Simulation summary

Ti6CN3 in P21/m
functional: DFT (r2SCAN)
volume: 11.1 Å³/atom

orthorhombic Ca2ZrO4 in No. 55
functional: DFT (r2SCAN)
volume: 13.2 Å³/atom

orthorhombic Hf2ZrTaSi2 in No. 42
functional: DFT (r2SCAN)
volume: 18.0 Å³/atom

monoclinic SnPbGe10S2Se10 in No. 8
functional: DFT (r2SCAN)
volume: 24.2 Å³/atom

monoclinic La2GeBr2 in No. 12
functional: rev-vdW-DF2
volume: 33.2 Å³/atom

cubic Sb5Se8 in No. 216
functional: DFT-PBEsol
volume: 30.8 Å³/atom

Na4OI2 in I4/mmm
functional: MACE-MPA-0 (machine-learned potential)
volume: 25.7 Å³/atom
observed: volume = 25.03 Å³/atom (diffraction)

tetragonal W2IrRh in No. 139
functional: DFT (r2SCAN)
volume: 14.8 Å³/atom

Nb3C in Pmmn
functional: DFT (r2SCAN)
volume: 15.3 Å³/atom

hexagonal ordered Zn0.75Hg0.25S in No. 186
functional: DFT-PBEsol
volume: 20.6 Å³/atom

orthorhombic CrMo3Fe2 in No. 38
functional: DFT (r2SCAN)
remark: doubtful
volume: 13.8 Å³/atom

orthorhombic sodium acid fluoride in No. 58
functional: SevenNet-0 (machine-learned potential)
volume: 11.6 Å³/atom
observed: NaHF2 (R-3m): volume = 11.98 Å³/atom (diffraction)

monoclinic Sc2CoSiGe in No. 12
functional: DFT (LDA)
volume: 15.5 Å³/atom

monoclinic Zr2CoNi in No. 11
functional: EAM (force field)
remark: doubtful: it relaxed to a cell whose proportions differ from the given one's by over 8%
volume: 16.0 Å³/atom

monoclinic CuCdGaS3 in No. 8
functional: r2SCAN+D4
volume: 20.4 Å³/atom

tetragonal HfSe4 in No. 124
functional: DFT-PBEsol
volume: 23.7 Å³/atom

CrB-type yttrium monosilicide in No. 63
functional: DFT (r2SCAN)
volume: 21.7 Å³/atom

monoclinic ordered YSc2Al0.5In1.5N5 in No. 5
functional: DFT-PBEsol
volume: 12.0 Å³/atom

monoclinic Sb2Si2O7 in No. 12
functional: DFT (r2SCAN)
volume: 13.1 Å³/atom

γ′-TiCo3
functional: DFT-PBEsol
volume: 11.1 Å³/atom
observed: volume = 11.38 Å³/atom (diffraction)

LaRhPF in P4/nmm
functional: DFT (r2SCAN)
volume: 16.9 Å³/atom

cubic Cs2AgRhF6 in No. 225
functional: SevenNet-l3i5 (machine-learned potential)
volume: 18.4 Å³/atom

monoclinic AuRhGeSeS3 in No. 12
functional: MACE-MPA-0 (machine-learned potential)
volume: 19.9 Å³/atom

orthorhombic SrLi2AlSe4 in No. 23
functional: DFT-PBEsol
volume: 23.1 Å³/atom

monoclinic Ca3HfZr2N6 in No. 12
functional: PET-OMat-S (machine-learned potential)
volume: 13.3 Å³/atom

rhombohedral Mn3Ge2 in No. 166
functional: PET-OMat-S (machine-learned potential)
volume: 13.8 Å³/atom

rhombohedral Sr2SnPbH12 in No. 148
functional: DFT-PBEsol
volume: 11.1 Å³/atom

Nb4InB2P in P-6m2
functional: DFT (r2SCAN)
volume: 15.4 Å³/atom

tetragonal La2Sc2Ge2N in No. 139
functional: DFT-PBEsol
volume: 21.4 Å³/atom

trigonal BaInSnH in No. 156
functional: hybrid DFT (HSE06)
volume: 26.7 Å³/atom

Sr4Ca2SSe3Te2 in C2/m
functional: SevenNet-0 (machine-learned potential)
volume: 31.6 Å³/atom

Zn8N4H3F in C222
functional: MS1
volume: 10.8 Å³/atom